| compound | space group | method | remark | result | experimental value |
|---|---|---|---|---|---|
| GdSi (gadolinium monosilicide) | Pnma, no. 62 | LDA | - | m_spin(Gd) 7.00 Bohr magnetons | - |
| Ba₂GdInSe₅ | Cmc2₁, no. 36 | r2SCANh | in its own antiferromagnetic order | total magnetic moment per atom 0.00 μB per atom | - |
| tetragonal potassium borohydride | - | r2SCANh | - | ΔHf -0.46 eV/atom | KBH4 (Fm-3m): formation enthalpy -227.4 kJ/mol (298 K) |
| ilmenite sodium bismuthate | R3̄, no. 148 | vdW-DF2 | - | ΔHf -1.32 eV/atom | - |
| BLi₂Pd₃ | P4₃32, no. 212 | revPBE | - | mean atomic volume 13.5 Å³/atom | volume 12.83 Å³/atom (diffraction) |
| In₂O₁₆Rb₂Te₆ | P1̄, no. 2 | GGA-PBEsol | - | ΔHf -1.31 eV/atom | - |
| NdPO₄ (neodymium phosphate) | P2₁/c, no. 14 | r2SCANh | - | high-frequency dielectric constant 3.19 | - |
| Cs2HgCl4 | Pnma | rev-vdW-DF2 | - | ΔHf -1.58 eV/atom | - |
| M'-YTaO4 | P2/c | GGA-PBEsol | - | mean atomic volume 12.1 Å³/atom | volume 12.21 Å³/atom (diffraction) |
| AgRb₂S₄V | Fddd, no. 70 | LAK | - | ΔHf -1.16 eV/atom | - |
| L12 Rh₃Ta | - | HSEsol | - | mean atomic volume 13.9 Å³/atom | volume 14.38 Å³/atom (diffraction) |
| sillenite Bi₁₂O₂₀Ti | - | GGA-PBEsol | - | shear modulus (isotropic average) 32.8 GPa; polycrystalline elastic modulus E 83.3 GPa; isotropic Poisson's ratio 0.269; second-order elastic constant C11 124 GPa; second-order elastic constant C12 28.0 GPa; second-order elastic constant C13 28.0 GPa | C11 125 GPa (295 K), C12 26 GPa (295 K, piezoelectric resonance) |